HSE06@PBE predicts that the (100) surface of CsO3Cl in Pmn21 (6.6 Å film) has a calculated smallest direct gap of 6.735 eV.
PBE0@PBE gives the (010) face of ordered Sn0.5Ge0.5N in Ima2 (7.8 Å slab) a calculated band gap of 2.5 eV.
When AlN (P63mc) is measured, the band gap is 6.28 eV. PBE0@PBE gives AlN a calculated smallest direct gap of 6.182 eV.
PBE predicts that Al substituting for Ge (next to 5 Si, 2 Ta and 3 W) in TaWGe2Si2 in Amm2 (1 in 12) (remark: doubtful: it includes the strain energy of another functional's geometry) has a substitution energy of -0.4 eV.
r2SCAN predicts that a neutral phosphorus vacancy (V_P) (next to 4 Co and 3 Ni) in Co3Ni3P4 in Pmm2 (30-atom cell, chemical potentials of the pure elements) has a defect formation energy of 2.2 eV.
PBEsol predicts that a neutral germanium vacancy (V_Ge) (next to 1 Ge and 3 Sn) in Sn2SiGe3 in P3m1 (periodic cell with 24 atoms) has a mean outward shift of the defect site's first shell of neighbours of -0.357 Å and a largest shift of a host atom of 0.376 Å.
PBE gives a neutral S-on-P antisite in Au3PS3 in R3c (28-atom cell) (remark: doubtful) a net spin moment of the cell of 0.332 μB and a largest spin moment on one atom of 0.119 μB.
PBE predicts that a palladium dopant on a nickel site (Pd_Ni) (site 2 of 5) in Pt3Ni5Si8 in Pm (x_Pd = 20%) has a density of states within about 0.4 eV of the Fermi level of 0.299 states/eV per atom.
PBE+D3(BJ) predicts that an ultrathin sheet of Mo4ReS10 in Cm (2-layer) has a cleavage energy of 0.6 J/m2.
PBEsol predicts that a neutral tellurium vacancy (V_Te) (next to 2 Sn and 1 Zr) in a sheet of ZrSnTe4 (36-atom cell, chemical potentials of the pure elements) (remark: doubtful: it includes the strain energy of another functional's geometry) has a defect formation energy of 0.5 eV.
PBEsol gives the (10-10) surface of CV2 in P-3m1 (5.0 Å film) a surface energy of 3.6 J/m2.
PBEsol predicts that a neutral boron vacancy (V_B) (site 2 of 4) in WCrB8 in C2/m (30-atom cell, chemical potentials of the pure elements) has a defect formation energy of 2.9 eV.
LAK gives ScIn2AlO6 in R3 (remark: doubtful: it includes the strain energy of another functional's geometry) an energy of formation of -2.7 eV/atom.
RPBE gives a neutral F interstitial in Ge3N4 in I-43d (28-atom cell) a net spin moment of the cell of 1 μB and a largest spin moment on one atom of 0.122 μB.
HSE06@PBE gives the (11-20) face of LaLuO3 in P3m1 (7.5 Å slab) an ionization energy of 5.5 eV.
PBE+D3(BJ) gives InAlSe2 in Cm a lattice constant a of 11.37 Å, a lattice constant b of 3.941 Å and a lattice constant c of 13.63 Å.
LDA predicts that an iodine dopant on a sulfur site (I_S) (next to 1 Mo and 2 W) in TaWMo2S8 in Pmm2 (site fraction 1/16) has a density of states within about 0.4 eV of the Fermi level of 0.258 states/eV per atom.
PW91 gives the (11-20) surface of Li2TaSbO6 in R-3 (7.8 Å film) (remark: doubtful: it includes the strain energy of another functional's geometry) a surface energy of 1.3 J/m2.
MACE-MPA-0 (machine-learned potential) gives the (100) face of ordered FeSe0.5Te0.5 in Pmmn (5.8 Å slab) a surface energy of 0.6 J/m2.
PBE gives the (100) face of Ga5PAs2Sb2 in Imm2 (6.3 Å slab) an ionization energy of 4.9 eV.
In the lab, CdS (P63mc) shows an electron affinity of 4.5 eV (n-type). HSE06@PBE predicts that the (11-20) face of wurtzite CdS (10.5 Å slab) has an electron affinity of 4.2 eV.
HSE06 predicts that a neutral tin vacancy (V_Sn) (next to 4 Ge) in Sn2Ge7Si3 in P3m1 (periodic cell with 36 atoms) (remark: doubtful: the moment doesn't fit the electron count, so bands are partly filled on this k-mesh) has a calculated gap between filled and empty levels of 0.000 eV, a net spin moment of the cell of 0.995 μB and a largest spin moment on one atom of 0.252 μB.
PBE predicts that the (10-10) face of Hf3As2S3 in P-62m (6.2 Å slab) has a surface energy of 1.5 J/m2.
SevenNet-0 (machine-learned potential) predicts that the (0001) surface of δ-Pd2Al3 in P-3m1 (20.9 Å film) has a surface energy of 1.2 J/m2.
PBE predicts that a nitrogen dopant on an oxygen site (N_O) (2-fold site) in PbCaTa2O6 in I-42m (x_N = 8.33%) has a density of states within about 0.4 eV of the Fermi level of 0.303 states/eV per atom.
BLYP predicts that Zn substituting for Cu in IrCuAl4 in I422 (1 in 4) has a density of states within about 0.4 eV of the Fermi level of 0.409 states/eV per atom.
LDA gives Nb2TiMoS8 in Pm (remark: doubtful: it includes the strain energy of another functional's geometry) an energy of formation of -1.0 eV/atom.
PBEsol gives La4Hf3TiO14 in R-3m a mean electron mass of 2.22 m_e.
Measurements on AlAs (F-43m) find an ionisation energy of 6 eV. HSE06 predicts that the (10-10) surface of wurtzite AlAs in P63mc (3.5 Å film) has an ionization energy of 6.2 eV.
PBE gives a (110) film of TaV4 (about 8 Å thick ({321} on the underlying cubic axes)) a calculated band gap of 0.0 eV.
RPBE predicts that an oxygen dopant on a hydrogen site (O_H) in ε-TiH2 in I4/mmm (x_O = 25%) has a density of states within about 0.4 eV of the Fermi level of 0.414 states/eV per atom.
In the lab, Mo0.5W0.5Se2 (monolayer, P63/mmc) shows an optical gap of 1.65 eV (monolayer, 12 K, photoluminescence). HSE03 gives WMoSe4 in P-6m2 a calculated widest gap near the Fermi level of 1.238 eV and a calculated gap between filled and empty levels of 1.238 eV.